First-principles data

Formula; Space group; System; Theory; Remark; Result; measured
Cr3Si-type Mo3Al; -; +2.4% biaxial strain in the (001) plane, other dimensions held; LDA (VWN); -; near-Fermi-level density of states (DOS, window half-width ≈ 0.2 eV) 0.486 states/eV per atom; -
Mg2ZnSn2; P2/c, No. 13; -; rev-vdW-DF2; doubtful; near-Fermi-level density of states (DOS, window half-width ≈ 0.2 eV) 0.372 states/eV per atom; -
HfMoS4; P-4m2, No. 115; on the lattice of HfZrS4; PBEsol; doubtful; "near-Fermi-level density of states (DOS, window half-width ≈ 0.2 eV) 0.202 states/eV per atom; spin polarization near the Fermi level 46.12 %"; -
BaIn4; I4/mmm, No. 139; -; r²SCAN+D4; -; near-Fermi-level density of states (DOS, window half-width ≈ 0.2 eV) 0.239 states/eV per atom; -
LiCu4PAs2; P4/mmm, No. 123; at 4 GPa; PBE; -; near-Fermi-level density of states (DOS, window half-width ≈ 0.2 eV) 0.445 states/eV per atom; -
θ-Al2Cu; I4/mcm; at 9 GPa; PBE+D3(BJ); -; near-Fermi-level density of states (DOS, window half-width ≈ 0.2 eV) 0.314 states/eV per atom; -
CuSn3O4; P4mm, No. 99; -0.8% biaxial strain in the (001) plane; LDA; -; near-Fermi-level density of states (DOS, window half-width ≈ 0.2 eV) 0.212 states/eV per atom; -
SrRuO3; I4/mcm; -; AM05; -; "near-Fermi-level density of states (DOS, window half-width ≈ 0.2 eV) 0.675 states/eV per atom; spin polarization near the Fermi level -13.84 %; largest local magnetic moment (spin contribution) 0.866 Bohr magnetons"; SrRuO3 (Pnma): ordered moment 1.4 μB (for Ru, neutron powder diffraction)
Ag6InSn; P4/mmm, No. 123; +2% biaxial strain in the (100) plane, other dimensions held; LDA (VWN); doubtful; near-Fermi-level density of states (DOS, window half-width ≈ 0.2 eV) 0.295 states/eV per atom; -
Ta3Al5; Pmmm, No. 47; +2% biaxial strain in the (001) plane, other dimensions held; PBEsol; -; near-Fermi-level density of states (DOS, window half-width ≈ 0.2 eV) 0.550 states/eV per atom; -
rock-salt lanthanum arsenide; Fm-3m, No. 225; -0.5% uniaxial strain along [111]; WC; doubtful; near-Fermi-level density of states (DOS, window half-width ≈ 0.2 eV) 0.114 states/eV per atom; -
Co3Pd2Ni3; Pm, No. 6; +1% biaxial strain in the (001) plane; PBE; -; "near-Fermi-level density of states (DOS, window half-width ≈ 0.2 eV) 1.306 states/eV per atom; spin polarization near the Fermi level -76.87 %; largest local magnetic moment (spin contribution) 1.868 Bohr magnetons; strain energy Es 2.404 meV per atom; average of the two in-plane principal stresses (tension taken as positive) 3.264 GPa"; -
TiNbN2; Pmm2; -; rSCAN; -; "near-Fermi-level density of states (DOS, window half-width ≈ 0.2 eV) 0.592 states/eV per atom; mean Fermi velocity ⟨vF⟩ 2.858 10⁵ m/s"; -
WCo2; Fd-3m; -; PBEsol; -; "near-Fermi-level density of states (DOS, window half-width ≈ 0.2 eV) 1.603 states/eV per atom; spin polarization near the Fermi level -10.60 %; G_VRH 164.5 GPa; Hill-averaged Young's modulus 420.7 GPa; elastic stiffness c11 499.2 GPa; elastic stiffness c12 226.2 GPa"; -
NaCl-type scandium antimonide; -; -; WC; -; "near-Fermi-level density of states (DOS, window half-width ≈ 0.2 eV) 0.185 states/eV per atom; mean Fermi velocity ⟨vF⟩ 6.470 10⁵ m/s; orientationally averaged unscreened plasma frequency 2.834 eV; ρ × λ (directional average) 41.23 10⁻¹⁶ Ω m²"; -
TaWCr2P4; Amm2, No. 38; at 6 GPa; rev-vdW-DF2; -; near-Fermi-level density of states (DOS, window half-width ≈ 0.2 eV) 0.435 states/eV per atom; -
A15 Mo3Pt; Pm-3n; -; PBE; -; near-Fermi-level density of states (DOS, window half-width ≈ 0.2 eV) 0.948 states/eV per atom; -
L12 NiAu3; -; +3% uniaxial strain along [110]; RPBE; doubtful; "near-Fermi-level density of states (DOS, window half-width ≈ 0.2 eV) 0.606 states/eV per atom; mean Fermi velocity ⟨vF⟩ 5.100 10⁵ m/s"; -
WMoCSi; P3m1, No. 156; -; PBE; -; "near-Fermi-level density of states (DOS, window half-width ≈ 0.2 eV) 0.344 states/eV per atom; mean Fermi velocity ⟨vF⟩ 4.440 10⁵ m/s"; -
CoPtAl2; P4/mmm, No. 123; +1% biaxial strain in the (001) plane; RPBE; -; "near-Fermi-level density of states (DOS, window half-width ≈ 0.2 eV) 0.325 states/eV per atom; mean Fermi velocity ⟨vF⟩ 6.881 10⁵ m/s; spin polarization near the Fermi level 28.46 %; largest local magnetic moment (spin contribution) 0.766 Bohr magnetons"; -
Ti3V2N5; R-3m, No. 166; +1% uniaxial strain along [0001]; r2SCAN; doubtful; "near-Fermi-level density of states (DOS, window half-width ≈ 0.2 eV) 0.490 states/eV per atom; strain energy Es 0.931 meV per atom"; -
nickel; -; -0.5% biaxial strain in the (111) plane; PBE; -; "near-Fermi-level density of states (DOS, window half-width ≈ 0.2 eV) 1.573 states/eV per atom; mean Fermi velocity ⟨vF⟩ 2.955 10⁵ m/s; spin polarization near the Fermi level -78.61 %; largest local magnetic moment (spin contribution) 0.663 Bohr magnetons; strain energy Es 0.610 meV per atom; average of the two in-plane principal stresses (tension taken as positive) -2.103 GPa"; unstrained Ni (Fm-3m): ordered moment 0.62 μB (for Ni, neutron scattering)
β-titanium; -; -; LDA; -; "near-Fermi-level density of states (DOS, window half-width ≈ 0.2 eV) 2.007 states/eV per atom; mean Fermi velocity ⟨vF⟩ 3.256 10⁵ m/s; elastic stiffness c11 112.0 GPa; elastic stiffness c12 126.6 GPa; elastic stiffness c44 34.83 GPa"; -
AgNiZn; P-62m, No. 189; -; PBE; -; near-Fermi-level density of states (DOS, window half-width ≈ 0.2 eV) 0.427 states/eV per atom; -